RuCo5 [Amm2], -3% biaxial strain in the (100) plane by PBEsol → magnetic moment 1.05 Bohr magnetons per atom
Zn4SnSiO8 [C2/m] by revPBE+D3(BJ) (remark: doubtful: it includes the strain energy of another functional's geometry) → formation energy per atom -1.63 eV per atom
ordered GeS0.25Se0.75 [Pm, #6], +1% biaxial strain in the (001) plane, other dimensions held by GW (G0W0 from PBE) → computed Eg (direct) 1.409 eV
AlP [R-3m, #166] by PBE+D3(BJ) → modulus of rigidity (Hill average) 43.23 GPa, Young's modulus (Voigt–Reuss–Hill average) 109.8 GPa, elastic stiffness c11 143.4 GPa, elastic stiffness c12 49.21 GPa, elastic stiffness c13 37.71 GPa
In3GaP3Sb [Pm, #6], +1% uniaxial strain along [010] by PET-MAD-S 1.6 (machine-learned potential) → cell volume per atom 26.5 Å³/atom
Na2Ca6BiSbO12 [R-3, #148] by SevenNet-l3i5 (machine-learned potential) → cell volume per atom 13.9 Å³/atom
TiHfPTe2, two-dimensional (2D) nanosheet by PBEsol → density of electronic states g(E) within roughly 0.2 eV on either side of the Fermi level 0.444 states/eV per atom
NbOTe [Cmmm, #65] by PBE → density 6.930 g cm⁻³, average nearest-neighbour interatomic distance 2.320 angstrom, cell length a 6.790 angstrom, unit-cell edge length b 10.11 angstrom, c 3.303 angstrom, d_avg (Nb site to first-shell neighbours) 2.097 angstrom
Ge5Se2Te3 [R-3m], at 0.5 GPa by r2SCAN → cell length a 4.116 angstrom, c 50.21 angstrom, density 6.113 g cm⁻³, average nearest-neighbour interatomic distance 2.895 angstrom, shortest Se nearest-neighbour distance 2.834 angstrom, longest Se bond length in the first coordination shell 2.839 angstrom
CsCl-type ZrRh by PBEsol → cell volume per atom 17.2 Å³/atom; vs experiment: volume = 17.24 Å³/atom (diffraction)
Mg6MnZnO8 [P4/mmm, #123] by PBE+U → largest local magnetic moment (spin contribution) 4.590 μ_B
VAl3O6 [R3], -2% biaxial strain in the (0001) plane by PBE (remark: doubtful) → strain energy 11.48 meV per atom